[DFT (PBEsol)] LiO2Cl [C2/c]: volume per atom = 12 Å³/atom; vs experiment: LiO2Cl (P42/ncm): volume 14.35 Å³/atom (293 K, diffraction)